DFT results

According to r2SCAN+rVV10, BaYSi4N7 in P63mc has a volume of 12.0 Å³/atom. Experiment gives it a volume of 11.84 Å³/atom (diffraction).
According to DFT (r2SCAN), La3Ni2In3 in P-62m has a volume of 25.1 Å³/atom.
According to r2SCAN+rVV10, Cs4SrSn3Se9 in R3 has a volume of 34.9 Å³/atom. Experiment gives it a volume of 34.71 Å³/atom (293 K, diffraction).
At the DFT (r2SCAN) level, Ir5Sn7 in I4mm shows a volume of 19.9 Å³/atom.
At the r2SCAN+D4 level, hexagonal Ge2Sb2Te5 in P-3m1 shows a volume of 30.7 Å³/atom.
According to DFT (r2SCAN), LiCaPaF8 in I-4 has a volume of 13.7 Å³/atom.
According to DFT (r2SCAN), SrIrO4 in C2/c has a volume of 15.1 Å³/atom.
According to DFT (r2SCAN), SrCuZn2Ge in I4mm has a volume of 19.1 Å³/atom.